Computed values

[PBE] Li6CS (space group P-6m2), (0001)-plane biaxial strain: +1.5%: V/N = 12.8 Å³/atom
[PBEsol] Ta3NbO10 (space group Amm2), +1.6% biaxial strain in the (001) plane, other dimensions held: mean nearest-neighbor separation = 1.879 Å, shortest Ta–X distance (X in the first shell) = 1.877 Å, longest Ta–X distance (X = first-shell neighbor) = 1.997 Å
[MACE-MPA-0 (machine-learned potential)] Mg4PbSiO8 (space group F-43m): B_0 = 143 GPa
[r²SCAN] Sb2RuFeO6 (space group R3) (remark: doubtful: the cells may be in different spin or electronic states, so their differences needn't come from the stated change): total magnetic moment per atom = 0.40 μB per atom
[PBE] Pt6InBi (space group P4/mmm): computed energy gap = 0.00 eV
[Stillinger-Weber (force field)] Zn3S2Te (space group I-4m2) (remark: without LO-TO splitting): highest optical phonon frequency at Γ = 442 cm^-1
[r²SCAN+rVV10] 1T-titanium diselenide, (0001)-plane biaxial strain: -2.4%: V/N = 21.3 Å³/atom [lab value: unstrained TiSe2 (P-3m1): volume = 21.80 Å³/atom (diffraction)]
[HSE06@PBE] GeSiC2 (space group P-4m2), (001) plane strained biaxially by -2.25%, remaining dimensions unchanged: computed energy gap = 2.23 eV
[r²SCAN] sinoite (disilicon dinitride oxide): ΔE_f = -1.83 eV/atom [lab value: formation enthalpy = -887.5 kJ/mol (sinoite, 298.15 K)]
[PBE] LiRhF6 (space group R-3): total magnetic moment per atom = 0.25 μB per atom
[PET-OMat-S (machine-learned potential)] PdNiSi (space group P-62m), under uniaxial strain of +1.5% in the [0001] direction: V/N = 12.8 Å³/atom
[PBE] TaNiSi (space group F-43m) (remark: doubtful: it includes the strain energy of another functional's geometry): ΔE_f = -0.29 eV/atom